Simulation summary

ZrSiO4 (zirconium silicate) [P6_3mc, no. 186]
functional: r2SCAN
mean atomic volume: 23.3 Å³ per atom
experiment: ZrSiO4 (I41/amd): volume = 10.93 Å³/atom (diffraction)